Computed values

HSEsol gives Mo5Sc (space group C2/m) a volume per atom of 15.7 Å3/atom.
OFR2 gives Ag4CaPd (space group F-43m) a volume per atom of 18.7 Å3/atom.
PET-MAD-S 1.6 (machine-learned potential) gives Cu2Ga4As2Se3S (space group C2) a volume per atom of 21.7 Å3/atom.
PET-OMat-S (machine-learned potential) predicts that ordered Si0.5Ge0.3Sn0.2 (space group R3m) (pressurized to 4 GPa) has a volume per atom of 22.9 Å3/atom.
HSE12 predicts that Ba2BiLaO6 (space group C2/m) (-4.5% strain applied along the [010] axis) has a volume per atom of 16.4 Å3/atom.
EAM (force field) predicts that AlCuPt2 (space group P4/mmm) (remark: doubtful: it relaxed to a cell whose proportions differ from the given one's by over 8%) has a volume per atom of 14.0 Å3/atom.
HSE03 gives Au3Ga (space group Pm-3m) a volume per atom of 17.3 Å3/atom.
GGA-PBEsol predicts that Cu2ZnGeSeS2Te (space group Cm) has a volume per atom of 20.9 Å3/atom.
r2SCAN+D4 gives AlCl6Cs2Li (space group Fm-3m) (pressurized to 1.5 GPa) a volume per atom of 24.1 Å3/atom.
HSEsol gives Co2InMn (space group Fm-3m) (remark: doubtful) a volume per atom of 14.7 Å3/atom.
r2SCAN meta-GGA predicts that Al4As2PSb (space group P-42m) has a volume per atom of 23.8 Å3/atom.
r2SCAN meta-GGA predicts that AlBNP (space group P3m1) has a volume per atom of 11.4 Å3/atom.
GGA-PBEsol predicts that Be4C3N8Si (space group C2) has a volume per atom of 9.8 Å3/atom.
In experiments on In (I4/mmm), the volume is 25.49 Å³/atom (diffraction). rev-vdW-DF2 gives In (space group I4/mmm) a volume per atom of 26.8 Å3/atom.
GGA-PBEsol predicts that AgAuCuS4Sb (space group P222) has a volume per atom of 26.6 Å3/atom.
HISS gives K4Na2PSb (space group P-6m2) a volume per atom of 34.1 Å3/atom.
r2SCAN meta-GGA predicts that Cu2S3SeSnZn (space group P1) has a volume per atom of 20.6 Å3/atom.
HSE06 hybrid DFT predicts that B6Ti2Zr (space group R-3m) has a volume per atom of 9.0 Å3/atom.
r2SCAN+rVV10 gives BCFe2 (space group Amm2) a volume per atom of 8.3 Å3/atom.
GGA-PBEsol gives MgBe4CdTe6 (space group P3) a volume per atom of 25.6 Å3/atom.
When C2FeN2S2 (C2/m) is measured, the volume is 16.92 Å³/atom (10 K, diffraction). r2SCAN+rVV10 gives C2FeN2S2 (space group C2/m) (remark: not the ground state) a volume per atom of 16.4 Å3/atom.
r2SCAN meta-GGA gives F4O2Rb2W (space group C2/m) a volume per atom of 16.7 Å3/atom.
r2SCAN+SOC predicts that AlNb (space group Cmcm) has a volume per atom of 16.9 Å3/atom.
SOGGA11 predicts that AlAs2Ga2Sb (space group Cm) has a volume per atom of 24.8 Å3/atom.